Computed values

Task: estimate the PET-OMat-S (machine-learned potential) result for HfBrCl (P4/nmm).
Answer: energy of formation -0.8 eV per atom

Q: What does PBEsol give for a sheet of Sn3S4Se2?
A: The mean distance to the nearest neighbour is 2.597 Å, the height between the outermost atoms is 3.303 Å, the lattice constant a is 3.696 Å, the lattice constant b is 19.16 Å and the mean distance from the Sn site to its 6 nearest neighbours is 2.614 Å.

Task: estimate the PBE result for TiTaRuAl (P4mm) (in the TiTaRuCo lattice).
Answer: mean distance to the nearest neighbour 2.619 Å and mean distance from the Al site to its 14 nearest neighbours 2.863 Å

Q: What does PBE+D3(BJ) give for TaTi2SnSe8 (P2/m)?
A: The energy of formation is -0.8 eV per atom.

Task: estimate the PET-MAD-S 1.6 (machine-learned potential) result for YGa2AlN4 (Pm).
Answer: lowest optical phonon at the zone centre (negative if imaginary) 126.4 cm⁻¹

Task: estimate the HSE06 result for SnSiO4 (Cmmm) (+0.75% biaxial strain in the (001) plane).
Answer: computed smallest direct gap 3.553 eV

Task: estimate the PBEsol result for CoZnAsBr (R3m).
Answer: density of states within about 0.2 eV of the Fermi level 0.359 states/eV per atom and mean Fermi velocity 3.581 10⁵ m/s

Task: estimate the PBEsol result for LiNO3 (R-3c) (remark: without LO-TO splitting).
Answer: top optical phonon 1410 cm⁻¹
When it is measured, the highest zone-centre phonon is 1385 cm⁻¹ (single crystal, polarized Raman spectroscopy).

Task: estimate the SevenNet-l3i5 (machine-learned potential) result for PtCdIn8 (C222).
Answer: lowest optical phonon at the zone centre (negative if imaginary) 23.35 cm⁻¹

Q: What does rev-vdW-DF2 give for MnNiSe2 (R3m)?
A: The energy of formation is -0.3 eV per atom.

Q: What does PBEsol+D3(BJ) give for a 2D sheet of InGaSSe (uniaxial ε = +2% along the shortest lattice translation)?
A: The hole mass (harmonic mean over directions) is 0.275 m_e, the energy relative to the unstrained cell is 2.251 meV/atom and the uniaxial stress, positive in tension is 1.159 N/m.

Q: What does PBE give for Sn2Si3CGe4 (R3m)?
A: The energy of formation is 0.3 eV per atom.

Q: What does LDA+SOC give for Pt3NiGeSi3 (Pm) (at p = 2.5 GPa)?
A: The density of states within about 0.2 eV of the Fermi level is 0.281 states/eV per atom.

Q: What does PBE give for a 2D sheet of BiInSeTe2?
A: The energy of formation is -0.3 eV per atom.

Task: estimate the PET-OMat-S+D3(BJ) (machine-learned potential) result for Ga4TeSe3 (P3m1).
Answer: bulk modulus 30 GPa

Task: estimate the PBE result for Ni5Au3 (I4/mmm) ((110) plane strained biaxially by -3%).
Answer: net moment 0.3 μB per atom

Task: estimate the AM05 result for TiSiO4 (F-43m).
Answer: Poisson's ratio (Hill average) 0.396, longitudinal speed of sound in a polycrystal 8.936 km/s, transverse speed of sound in a polycrystal 3.703 km/s and elastic Debye temperature 453.9 K

Q: What does PBEsol give for Ta (Im-3m)?
A: The volume is 18 Å³ per atom.
Measurements on it find a volume of 18.06 Å³/atom (diffraction).

Q: What does PET-OMat-S (machine-learned potential) give for YSc4N5 (C2/m) (+2% (001) biaxial strain, out-of-plane dimension fixed)?
A: The energy relative to the unstrained cell is 12.92 meV/atom and the mean in-plane stress, positive in tension is 8.116 GPa.

Task: estimate the PBEsol result for BaPbZr2O6 (Pmm2) (remark: doubtful: it includes the strain energy of another functional's geometry).
Answer: energy of formation -2.9 eV per atom

Task: estimate the PBE result for ScIn2Al2N5 (C2/m).
Answer: volume 11 Å³ per atom

Q: What does PBEsol give for chalcopyrite CuGaSe2 (I-42d) (+0.5% uniaxial strain along [110])?
A: The lattice constant a is 5.583 Å, the lattice constant c is 11.04 Å, the density is 5.620 g/cm³, the mean distance to the nearest neighbour is 2.395 Å, the shortest distance from Ga to its first shell of neighbours is 2.434 Å and the longest distance from Ga to its first shell of neighbours is 2.436 Å.
Experiment gives unstrained CuGaSe2 (I-42d) a = 5.614 Å. Experiment gives unstrained CuGaSe2 (chalcopyrite, I-42d) a density of 5.56 g/cm³.

Q: What does PBEsol give for a 2D sheet of HfVSe4?
A: The lattice constant a is 3.511 Å, the lattice constant b is 6.099 Å, the mean distance to the nearest neighbour is 2.536 Å, the height between the outermost atoms is 3.219 Å, the shortest distance from Hf to its first shell of neighbours is 2.621 Å and the longest distance from Hf to its first shell of neighbours is 2.625 Å.

Q: What does HSEsol give for Cs2SnI6 (Fm-3m)?
A: The computed smallest direct gap is 0.903 eV.